thortveitite-type indium germanate, -1.5% biaxial strain in the (001) plane
functional: LDA
theoretical band gap E_g: 1.97 eV
expt.: unstrained In2Ge2O7 (C2/m): band gap 4.43 eV

Fe5Mn3Pt2 [R-3m, No. 166]
functional: PBEsol
theoretical band gap E_g: 0.00 eV

Ga2AlP3 [I-4m2, No. 119]
functional: optB88-vdW
theoretical band gap E_g: 1.73 eV

fluorite-type strontium fluoride, +1.6% biaxial strain in the (110) plane, other dimensions held
functional: HSE06@PBE
theoretical band gap E_g: 8.91 eV

GeS [Fm-3m], on the lattice of GeSe
functional: PBE+SOC
theoretical band gap E_g: 0.22 eV
expt.: unstrained GeS (orthorhombic, Pnma): band gap 1.8 eV

germanium disulfide [Ibam, No. 72]
functional: LDA
theoretical band gap E_g: 1.69 eV
expt.: GeS2 (amorphous): optical gap 3.2 eV (298 K, approximate)

HfMoO4 [P21/c, No. 14]
functional: r2SCAN
theoretical band gap E_g: 0.00 eV

cubic PbTiO3 [Pm-3m]
functional: PBE0
theoretical band gap E_g: 3.41 eV

ordered Hg0.5Cd0.5Se [P3m1, No. 156]
functional: r2SCAN0
theoretical band gap E_g: 1.38 eV

ordered GaP0.5As0.5 [Pmn21, No. 31]
functional: HSE06
theoretical band gap E_g: 1.84 eV
expt.: GaP0.5As0.5 (alloy, F-43m): band gap 2.0 eV (300 K)

AgCu3O2 [Cmce], -1% biaxial strain in the (001) plane
functional: LDA
theoretical band gap E_g: 0.50 eV

MgSiSb2 [I-42d, No. 122]
functional: PBEsol
theoretical band gap E_g: 0.86 eV

MnSnSe3 [R3]
functional: WC
theoretical band gap E_g: 0.00 eV

LaYSb2 [P4/mmm]
functional: revTPSS
theoretical band gap E_g: 0.00 eV

BaLaFe2O6 [Fm-3m], -3% uniaxial strain along [111]
functional: PBEsol
theoretical band gap E_g: 0.00 eV

Au4In7Sb [Amm2, No. 38], at 4 GPa
functional: PBE
theoretical band gap E_g: 0.00 eV

alpha-silicon nitride, +2.4% biaxial strain in the (10-10) plane, other dimensions held
functional: HSE06@PBE
theoretical band gap E_g: 5.86 eV
expt.: unstrained Si3N4 (P31c): optical gap 5.6 eV (powder, diffuse reflectance edge)

BaLiTeF [P4/nmm, No. 129], -2.4% biaxial strain in the (110) plane, other dimensions held
functional: PBE0@PBE
theoretical band gap E_g: 4.03 eV

orthorhombic silicon disulfide, -2.25% uniaxial strain along [010]
functional: r2SCAN
theoretical band gap E_g: 2.97 eV

LaIrP [I41md, No. 109], -0.75% biaxial strain in the (110) plane
functional: SCAN
theoretical band gap E_g: 0.00 eV
expt.: unstrained LaIrP (I41md): band gap 0 eV (a metal, no gap)

RbCuScN2 [P-4m2, No. 115]
functional: PBE
theoretical band gap E_g: 0.00 eV

Tl3AsS3 [R3m, No. 160]
functional: GW (G0W0@PBE)
theoretical band gap E_g: 1.30 eV

CdHgZn3S5 [R3m], +1.6% biaxial strain in the (0001) plane
functional: HSEsol
theoretical band gap E_g: 1.67 eV

Mg4Al6O12S [I-43m, No. 217]
functional: PBE0@PBE
theoretical band gap E_g: 6.03 eV

Cu2InAlS4 [P-3m1, No. 164]
functional: PBE+U
theoretical band gap E_g: 1.41 eV

Ti4CN3 [C2/m, No. 12], +1.6% uniaxial strain along [100], other dimensions held
functional: PBEsol
theoretical band gap E_g: 0.00 eV

InGa2SbAs2 [P3m1, No. 156]
functional: r2SCANh
theoretical band gap E_g: 0.23 eV

orthorhombic perovskite barium zirconium sulfide, +1.5% biaxial strain in the (010) plane
functional: PBE0@PBE
theoretical band gap E_g: 2.70 eV
expt.: unstrained BaZrS3 (distorted perovskite, Pnma): band gap 1.85 eV (ceramic, optical measurement)

Ga3Al2PAs4 [R3m], +2% uniaxial strain along [0001]
functional: HSE06
theoretical band gap E_g: 1.58 eV

ZrS2 [P21/c]
functional: AM05
theoretical band gap E_g: 0.50 eV
expt.: ZrS2 (phase not stated): band gap 1.7 eV (bulk)

Sn2GeSiN4 [Pmc21, No. 26]
functional: HSE06@PBE
theoretical band gap E_g: 1.01 eV

CrSO6 [I4/mmm, No. 139], at 7.5 GPa
functional: PBE
remark: doubtful
theoretical band gap E_g: 0.00 eV